Calculated properties

| Formula | Symmetry | System | Theory | Remark | Result | experiment |
|---|---|---|---|---|---|---|
| fluorite-type CoSi2 | Fm-3m | - | GGA-PBEsol | - | DOS within ~0.2 eV of E_F 0.339 states/eV per atom; mean Fermi speed 7.527 10⁵ m/s | - |
| Ge6SSe3Te2 | Pm | - | PET-OMAD-S (machine-learned potential) | - | formation energy per atom -0.19 eV per atom | - |
| Zr2SrBaO6 | Fm-3m | constrained to the BaSrTi2O6 lattice | GGA-PBEsol | - | computed E_gap 3.39 eV | - |
| ZrTiO4 | P-4m2 | at 5 GPa | GGA-PBEsol | doubtful | hole effective mass (harmonic mean over directions) 1.504 m0 | - |
| TlCu2LaBa2O7 | Pmm2 | uniaxially strained by -0.5% along [001] | r²SCAN | - | energy difference ΔE with respect to the unstrained lattice 0.197 meV atom⁻¹; uniaxial stress σ (positive in tension) -0.653 GPa | - |
| B3 aluminum arsenide | - | - | GW (G₀W₀@PBE) | - | computed E_gap 2.10 eV | band gap 2.16 eV |
| WLa2O6 | Ccce | - | PET-OMAD-S (machine-learned potential) | - | volume per atom 15.6 Å³/atom | WLa2O6 (Pmn21): volume 15.04 Å³/atom (298 K, diffraction) |
| Li2ZrWO6 | R3 | - | HSE06@PBE | - | computed E_gap 5.05 eV | - |
| TiTaW2Mo4 | R-3m | - | SevenNet-0 (machine-learned potential) | - | compression modulus 248 GPa | - |
| SnHfSr2O6 | P4/mbm | - | r²SCAN | - | ΔE relative to the I4/m configuration 7.280 meV atom⁻¹ | - |
| scacchite (MnCl2) | R-3m | - | r²SCAN | not the ground state | magnetization M 1.67 Bohr magnetons per atom | - |
| γ-germanium nitride | - | - | GGA-PBE | - | crystallographic density D_x 6.318 g/cm³; average nearest-neighbor distance 1.948 Å; cell length a 8.320 Å; minimum distance from Ge to any other atom 1.922 Å | density 6.57 g/cm³ (γ, spinel), a = 8.213 Å (γ, spinel) |
| CdSnS2 | R-3m | constrained to the SnGeS2 lattice | GGA-PBEsol | - | average nearest-neighbor distance 2.739 Å; mean bond length between the Cd site and its 6 nearest neighbours 2.706 Å | - |
| TiTa2NbSi8 | Pmm2 | - | revTPSS | - | DOS within ~0.4 eV of E_F 0.416 states/eV per atom | - |
| Mo3TaS8 | P-6m2 | uniaxially strained by +3% along [0001] | PBE+D3(BJ) | - | volume per atom 18.2 Å³/atom | - |
| Hf4S3Te3Se2 | - | two-dimensional (2D) nanosheet, +2% in-plane biaxial strain | LAK | - | E_vac − E_CBM 4.78 eV | - |
| Sr2TiSnO6 | P4/mmm | at 2 GPa | GGA-PBEsol | doubtful | CBM effective mass 0.63 m0 | - |
| HfSrTe6 | - | two-dimensional (2D) nanosheet, +1% in-plane biaxial strain | GGA-PBE | - | computed E_gap 0.00 eV | - |
| stannite-type silver zinc tin sulfide | - | - | SevenNet-0 (machine-learned potential) | - | formation energy per atom -0.39 eV per atom | - |
| MoPtS4 | C2/m | - | HSE06 | - | computed E_gap 0.00 eV | - |
| YTaO4 | P-4m2 | - | GGA-PBE | - | volume per atom 11.7 Å³/atom | YTaO4 (P2/c): volume 12.21 Å³/atom (diffraction) |
| ScInGa2O6 | R3 | - | SevenNet-0 (machine-learned potential) | - | volume per atom 11.3 Å³/atom | - |
| Mg2Hg3Te5 | Imm2 | +1.5% shear strain between [100] and [010] | LDA | - | hole effective mass (harmonic mean over directions) 0.086 m0 | - |
| NbMoS3Se | Pm | - | r²SCAN | - | DOS within ~0.2 eV of E_F 0.422 states/eV per atom | - |